| Formula | Symmetry | Case | Theory | Result | experimental value |
|---|---|---|---|---|---|
| BaSrGeS$_{4}$ | #11 | -2.4% uniaxial deformation along [100], cell otherwise fixed | DFT-r2SCAN | hole mass (harmonic mean over directions) 0.716 m_e; energy relative to the unstrained cell 3.412 meV/atom; uniaxial stress, positive in tension -1.612 GPa | - |
| HfPdNiAl | #216 | lattice fixed to that of HfPdAuAl | DFT-HSE06 | density of states within about 0.2 eV of the Fermi level 0.513 states/eV per atom; spin polarisation near the Fermi level 2.57 %; largest spin moment on one atom 0.273 μB | - |
| BaMg$_{2}$As$_{2}$O$_{8}$ | #148 | - | DFT-r2SCAN | volume 13.0 Å³ per atom | - |
| AlSe$_{2}$ | #194 | - | rev-vdW-DF2 | volume 21.2 Å³ per atom | - |
| Ag7Si2 | P-3m1 | - | PET-OMat-S (machine-learned potential) | lowest optical phonon at the zone centre (negative if imaginary) 23.11 cm⁻¹ | - |
| CuIn3P2Te2 | P-4m2 | - | PBE0 | calculated smallest direct gap 1.226 eV | - |
| AgZnGaS3 | Cm | -2% biaxial strain in the (001) plane | DFT-r2SCAN | calculated smallest direct gap 1.383 eV | - |
| zinc selenide | #217 | - | PET-MAD-S 1.6 (machine-learned potential) | volume 28.9 Å³ per atom | ZnSe (F-43m): volume = 22.76 Å³/atom (diffraction) |